First-principles data

When hexagonal KLiS (space group #194) is calculated with HSE06, the mean atomic volume is 23 Å^3/atom.

When orthorhombic MoCo3 (space group #59) is calculated with r2SCAN, the mean atomic volume is 11 Å^3/atom. When MoCo3 (P63/mmc) is measured, the volume is 11.69 Å³/atom (diffraction).